DFT results

Within PBE+rVV10L, a (010)-oriented Ta₂O₅ surface in Cmmm (19.7 Å thick) is found to have a calculated direct gap E_g,dir of 1.938 eV. In experiments on bulk Ta2O5 (Amm2), the band gap is 4.0 eV (powder, diffuse reflectance). Within DFT (LDA), the (11-20) surface of CuPt-ordered Ga2AsSb in R3m (8.3 Å film) is found to have a calculated direct gap E_g,dir of 0.841 eV. Experiment gives bulk GaAs0.5Sb0.5 (alloy, F-43m) a band gap of 0.81 eV. a (100)-oriented In₃P₂Sb surface in I4̄m2 (10.8 Å thick) was studied in DFT (PBEsol), where its calculated direct gap E_g,dir equals 0.548 eV. W₂Se₃S in Cm was studied in vdW-DF, where its calculated direct gap E_g,dir equals 1.460 eV. Within HSE06@PBE, a sheet of Sn2GeS2Se4 in Cm (2 layers) is found to have a calculated direct gap E_g,dir of 0.877 eV. Within HSE06@PBE, a free-standing 2D crystal of ZrHfO₃Te in Pmm2 (1L) is found to have a calculated direct gap E_g,dir of 1.765 eV. Within DFT (PBE), a (001)-oriented orthorhombic InS surface (5.9 Å thick) is found to have a calculated direct gap E_g,dir of 0.983 eV. As measured, bulk InS (orthorhombic, Pnnm) has a smallest direct gap of 2.58 eV (single crystal, 10 K, optical absorption). Within PBE0@PBE, a (010)-oriented ZnHgCdS₃ surface in Imm2 (7.9 Å thick) is found to have a calculated direct gap E_g,dir of 3.011 eV. The (11-20) surface of MgCdSSe in P3m1 (8.3 Å film) was studied in DFT (r2SCAN), where its calculated direct gap E_g,dir equals 2.863 eV. Within HSE06@PBE, a (010)-oriented Nb₂O₅ surface in Pmmn (19.3 Å thick) is found to have a calculated direct gap E_g,dir of 3.890 eV. In experiments on bulk Nb2O5 (orthorhombic, Pbam), the band gap is 3.5 eV. Within PBEsol+D3(BJ), a free-standing 2D crystal of ZnMgBr₄ in C2/m (3 monolayers) is found to have a calculated direct gap E_g,dir of 3.409 eV. A free-standing 2D crystal of Mo₂Te₃S in Cm (1L) was studied in HSE06@PBE, where its calculated direct gap E_g,dir equals 1.705 eV. Within HSE06@PBE, HfZrO4 in Pc is found to have a calculated direct gap E_g,dir of 6.179 eV. a (001)-oriented rock-salt LiCl surface in Fm3̄m (12.7 Å thick) was studied in DFT (LDA), where its calculated direct gap E_g,dir equals 5.962 eV. When bulk LiCl (Fm-3m) is measured, the band gap is 9.4 eV. A free-standing 2D crystal of Sn₃SSe₅ in P31m (2 monolayers) was studied in PBE0@PBE, where its calculated direct gap E_g,dir equals 2.368 eV. In the lab, bulk Sn3SSe5 (alloy, P-3m1) shows an optical gap of 1.41 eV (300 K, piezoreflectance). A free-standing 2D crystal of Sn₂Hf₂Se₃S₅ in Cm (2 monolayers) was studied in HSE03, where its calculated direct gap E_g,dir equals 0.439 eV. Within HSE06@PBE, ZnNa₂GeO₄ in C222₁ is found to have a calculated direct gap E_g,dir of 4.561 eV. half-Heusler NiScSb in F4̄3m was studied in DFT (LDA), where its calculated direct gap E_g,dir equals 1.323 eV. The (010) surface of SnGeTe2 in Cm (6.4 Å film) was studied in HSE06@PBE, where its calculated direct gap E_g,dir equals 1.133 eV. A (101̄0) slab of AlAs (approximately 14 Å thick, with P on the outermost As sites) was studied in hybrid DFT (HSE06), where its calculated direct gap E_g,dir equals 2.444 eV. a (110)-oriented beta-Y₂Si₂O₇ surface in C2/m (16.1 Å thick) was studied in HSE06@PBE, where its calculated direct gap E_g,dir equals 5.984 eV. In₂ScYN₄ in C2/m was studied in DFT (PBEsol), where its calculated direct gap E_g,dir equals 1.989 eV. a (100)-oriented InLiO₂ surface in I4₁/amd (10.8 Å thick) was studied in HSE06@PBE, where its calculated direct gap E_g,dir equals 3.549 eV. a (100)-oriented Cd₂SeTe surface in Pmn2₁ (4.4 Å thick) was studied in GLLB-SC, where its calculated direct gap E_g,dir equals 3.813 eV. SnSSe in P2/m was studied in HSE06@PBE, where its calculated direct gap E_g,dir equals 1.575 eV. Within PBE+D3(BJ), a (112̄0)-oriented ZnSiN₂ surface in R3m (9.3 Å thick) is found to have a calculated direct gap E_g,dir of 1.151 eV. a (110)-oriented zinc-blende TaC surface (6.8 Å thick) was studied in DFT (r2SCAN), where its calculated direct gap E_g,dir equals 0.329 eV. GaSBr in Pmmn was studied in rev-vdW-DF2, where its calculated direct gap E_g,dir equals 1.400 eV. Within DFT (PBEsol), a (110)-oriented Li₂NaKTe₂ surface in Pmma (4.6 Å thick) is found to have a calculated direct gap E_g,dir of 2.139 eV. Within rSCAN, a free-standing 2D crystal of HfSSe in P3m1 (3 monolayers) is found to have a calculated direct gap E_g,dir of 1.848 eV. wurtzite ZnSe was studied in hybrid DFT (HSE06), where its calculated direct gap E_g,dir equals 2.341 eV. In experiments on ZnSe (P63mc), the band gap is 2.8 eV (wurtzite, 0 K, direct). a (112̄0)-oriented Pb₄S₂SeTe surface in R3m (8.8 Å thick) was studied in r2SCAN0, where its calculated direct gap E_g,dir equals 2.727 eV.